matlockite-type LaOCl, biaxially strained by +1.5% in the (001) plane | DFT-PBEsol | volume: 19.2 Å³/atom [experiment: unstrained LaOCl (P4/nmm): volume 19.47 Å³/atom (293 K, diffraction)]
TaW2Mo2C5 (space group P3m1), at 4.5 GPa | DFT-PBE | volume: 10.5 Å³/atom